DFT results

We ran PET-OMAD-S (machine-learned potential) on orthorhombic NbSnSi₆C₄Ge₄ (space group No. 38) and found that its V/N is 15.8 Å³ per atom. When tetragonal GdCoPb₅ (space group No. 123) (-1% biaxial strain in the (001) plane) is calculated with HISS, the V/N is 27.2 Å³ per atom. When rhombohedral bismuth manganite (space group No. 146) is calculated with r2SCAN+rVV10 (remark: not the ground state), the V/N is 12.1 Å³ per atom. When orthorhombic V₂Co₃Cu (space group No. 38) is calculated with PET-OMat-S (machine-learned potential), the V/N is 11.7 Å³ per atom. We ran r2SCAN on tetragonal Cu₂ZnCl₄ (space group No. 121) and found that its V/N is 21.5 Å³ per atom. We ran PBEsol on tetragonal ZrNbO₄ (space group No. 119) and found that its V/N is 13.6 Å³ per atom. We ran r2SCAN on monoclinic Ag₈SbP₂ (space group No. 12) and found that its V/N is 18.9 Å³ per atom. We ran r2SCAN on B1 zinc selenide (at 4 GPa) and found that its V/N is 18.0 Å³ per atom. When ZnSe (F-43m) at ambient pressure is measured, the volume is 22.55 Å³/atom (diffraction). We ran r2SCAN on tetragonal Pb₂SnTi₃O₉ (space group No. 123) (at 4 GPa) and found that its V/N is 11.9 Å³ per atom. We ran SevenNet-0 (machine-learned potential) on B20-type manganese monogermanide (-1% biaxial strain in the (111) plane) and found that its V/N is 13.4 Å³ per atom. When V3NiGe2Si2 (space group Pmm2) is calculated with MACE-MPA-0 (machine-learned potential), the V/N is 13.5 Å³ per atom. When rhombohedral CaZnPH (space group No. 166) is calculated with MACE-MPA-0+D3(BJ) (machine-learned potential), the V/N is 16.2 Å³ per atom. We ran HSE06 on hexagonal scandium monotelluride (space group No. 194) (+0.75% biaxial strain in the (10-10) plane) and found that its V/N is 25.2 Å³ per atom. Measurements on unstrained ScTe (P63/mmc) find a volume of 24.71 Å³/atom (293 K, diffraction). We ran MS1 on trigonal GaAl₅P₅As (space group No. 156) and found that its V/N is 21.1 Å³ per atom. We ran PBEsol on orthorhombic Sc₃SbIn₂F₁₄ (space group No. 44) and found that its V/N is 15.0 Å³ per atom. When rhombohedral Y₃Se₂ (space group No. 166) is calculated with r2SCAN, the V/N is 26.7 Å³ per atom. We ran vdW-DF2 on monoclinic In₂Al₄AsPSb₄ (space group No. 8) and found that its V/N is 31.5 Å³ per atom. We ran MACE-MPA-0 (machine-learned potential) on trigonal HfV₈Mo₂W (space group No. 156) (at 2.5 GPa) and found that its V/N is 14.5 Å³ per atom. We ran PBEsol on HfAuZn4 (space group F-43m) and found that its V/N is 15.3 Å³ per atom. When trigonal Sc₂In₃AlN₆ (space group No. 156) is calculated with r2SCAN, the V/N is 11.5 Å³ per atom. When tetragonal GdNiSi (space group No. 109) is calculated with SevenNet-0 (machine-learned potential), the V/N is 18.5 Å³ per atom. When La6IrO12 (space group R-3) is calculated with SevenNet-l3i5 (machine-learned potential), the V/N is 16.2 Å³ per atom. We ran HSE06+D3 on C10H7As3 (space group P-1) and found that its V/N is 13.8 Å³ per atom. When Hf8Ru3Pd (space group P4/mmm) is calculated with MS0, the V/N is 18.2 Å³ per atom. We ran PBEsol on tetragonal SrIr₂P₂ (space group No. 139) (-3% uniaxial strain along [110]) and found that its V/N is 17.9 Å³ per atom. When tetragonal Cs₂HfClBr₅ (space group No. 107) is calculated with PBEsol, the V/N is 34.5 Å³ per atom. We ran MACE-MPA-0 (machine-learned potential) on orthorhombic ZnAlNO (space group No. 26) and found that its V/N is 11.3 Å³ per atom. When orthorhombic ordered ZnS₀.₅Se₀.₅ (space group No. 36) is calculated with Stillinger-Weber (force field), the V/N is 21.4 Å³ per atom. When AgNbO3 (space group C2/m) is calculated with PBEsol, the V/N is 14.3 Å³ per atom. Experimentally, AgNbO3 (Pbcm) has a volume of 12.15 Å³/atom (292 K, diffraction). When monoclinic Ca₂SOCl₂ (space group No. 5) is calculated with LDA, the V/N is 20.8 Å³ per atom. We ran SOGGA on trigonal ordered Cs₀.₅Rb₀.₅CdSb₀.₅P₀.₅ (space group No. 164) and found that its V/N is 34.0 Å³ per atom. We ran r2SCAN on orthorhombic iridium tetrafluoride (space group No. 43) (at 5 GPa) and found that its V/N is 11.6 Å³ per atom.